Simulation summary

| Compound | Space group | System | Theory | Remark | Result | experimental value |
|---|---|---|---|---|---|---|
| BaSr2NiO4 | C2/c, no. 15 | - | PBEsol | - | formation energy per atom -2.2 eV atom⁻¹ | - |
| delafossite CuGaO2 | R-3m | - | HSE06 | - | theoretical band gap 2.4 eV | band gap 2.55 eV (powder, optical absorption) |
| SnPbSi2O8 | Cmmm, no. 65 | - | r2SCAN+rVV10 | - | volume per atom 10 A^3/atom | - |
| Ga4AlP4Sb | Imm2, no. 44 | -2% biaxial strain in the (001) plane | GFN1-xTB (tight binding) | without LO-TO splitting | ω_max(Γ) 435 cm⁻¹ | - |
| Ta5Si | Cmmm, no. 65 | - | PET-OMAD-S (machine-learned potential) | - | volume per atom 17 A^3/atom | - |
| SiSSe | Ima2 | at 4 GPa | G0W0+BSE | - | binding energy of the lowest Q = 0 exciton 0.424 eV; n_BSE(589 nm) 2.382 | - |
| Mg2ZnI6 | C2/m, no. 12 | - | HSE06+D3 | - | volume per atom 35 A^3/atom | - |
| PtAu2 | I4/mmm, no. 139 | - | PBEsol | - | ρ(300 K) 3 uOhm cm | - |
| Ba2IrO4 | I4/mmm | -1% uniaxial strain along [110] | MACE-MPA-0 (machine-learned potential) | without LO-TO splitting | ω_max(Γ) 495 cm⁻¹ | - |
| HgGaAlSeTe3 | P1, no. 1 | - | mBEEF | - | formation energy per atom -0.5 eV atom⁻¹ | - |
| Sr3La4O9 | R3, no. 146 | - | HSE06 | - | formation energy per atom -3.1 eV atom⁻¹ | - |
| CsRb2Na3Bi2 | R-3m | - | MACE-MPA-0 (machine-learned potential) | - | volume per atom 46 A^3/atom | - |
| CsLiSnS2 | C2/m, no. 12 | - | PBEsol | - | polycrystalline transverse sound velocity 1.437 km s⁻¹; Debye characteristic temperature from elastic data 157.3 K | - |
| CsLi2P | Pmmn, no. 59 | - | PET-OMat-S (machine-learned potential) | - | bulk modulus K 19 GPa | - |
| ordered MgSe0.25Te0.75 | I-42m, no. 121 | - | PBEsol | - | minimum optical phonon frequency ω_min at the Γ point (imaginary modes negative) 54.43 cm⁻¹; mean high-frequency relative permittivity 5.437; static refractive index n(0) averaged over directions 2.332; birefringence (ne − no) 0.004 | - |
| Ca2MgNSb | P4/mmm, no. 123 | - | PBEsol | - | volume per atom 20 A^3/atom | - |
| Sr3Mg2Cu2As4 | P-3m1, no. 164 | - | PBEsol | - | volume per atom 23 A^3/atom | - |
| CaLa2YRu | P4/mmm, no. 123 | - | PBEsol | - | basal-plane resistivity scaling figure of merit (ρ0λ) 18.23 10⁻¹⁶ Ω m²; ρ0λ along c 16.92 10⁻¹⁶ Ω m²; ν_VRH 0.310; longitudinal wave velocity of the polycrystalline aggregate 3.745 km s⁻¹; polycrystalline transverse sound velocity 1.966 km s⁻¹; Debye characteristic temperature from elastic data 203.5 K | - |
| AlB2-type zirconium diboride | P6/mmm, no. 191 | - | HISS | - | mean density of states in a window of roughly ±0.4 eV centred on EF 0.089 states/eV per atom | - |
| Y3GeTeSe | C2 | - | BLYP | - | mean density of states in a window of roughly ±0.4 eV centred on EF 0.346 states/eV per atom | - |
| SrAcAlO4 | I4mm | - | DD-RSH-CAM | - | theoretical minimum direct energy gap 6.305 eV | - |
| white P | P-1 | at 1 GPa | PET-MAD-S 1.6+D3(BJ) (machine-learned potential) | - | minimum optical phonon frequency ω_min at the Γ point (imaginary modes negative) 22.91 cm⁻¹ | - |
| Al4NAs2Bi | I-4, no. 82 | - | PBEsol | - | volume per atom 21 A^3/atom | - |
| ordered Sn0.25Si0.75 | Imm2, no. 44 | -1.6% uniaxial strain along [001] | PBEsol | doubtful: the gap is so narrow that the bands may be crossed or inverted | theoretical band gap 0.1 eV | - |